Simulation summary

| formula | space group | system | expt. | theory | remark | result |
|---|---|---|---|---|---|---|
| CV2 | P-3m1 | [11-20] axis strained uniaxially by -1.2% | unstrained CV2 (Pbcn): volume = 10.99 Å³/atom (diffraction) | PET-MAD-S 1.6 (machine-learned potential) | - | volume 10.7 Å³/atom |
| AuPd2In | P4/mmm | - | - | DFT-r2SCAN | - | volume 16.6 Å³/atom |
| Ca2AsPS6 | R3 | - | - | HSE06+D3(BJ) | - | calculated bandgap 3.31 eV |
| Zr2N2Se | P63/mmc | -1% (0001) biaxial strain | - | DFT-PBEsol | - | E(ε) − E(0) 3.212 meV per atom; avg. in-plane stress (+ = tension) -3.501 GPa |
| Sr4ZnAu | P4/mmm | - | - | DFT-r2SCAN | - | mass per unit volume 4.444 g/cm^3; mean nearest-neighbor separation 3.334 Å; a-axis length 5.460 Å; lattice parameter c 7.681 Å; ⟨d⟩ from the Zn site to its 8 NNs 3.344 Å |
| Cd5Cu | Pmmm | - | - | DFT-PBEsol | - | lowest ω_opt(Γ) (< 0 if imaginary) 29.95 cm⁻¹ |
| LaZnAl2Si | I4mm | - | - | DFT-PBEsol | - | C33 127.2 GPa; C44 56.27 GPa; direction-averaged ωp 5.001 eV; in-plane Drude plasma frequency 4.622 eV; c-axis Drude plasma frequency 5.683 eV; direction-averaged ρλ 12.48 10⁻¹⁶ Ω m² |
| LiSnP | P63mc | - | - | PET-OMAD-S (machine-learned potential) | doubtful: it relaxed to a cell whose proportions differ from the given one's by over 8% | lowest ω_opt(Γ) (< 0 if imaginary) 54.10 cm⁻¹ |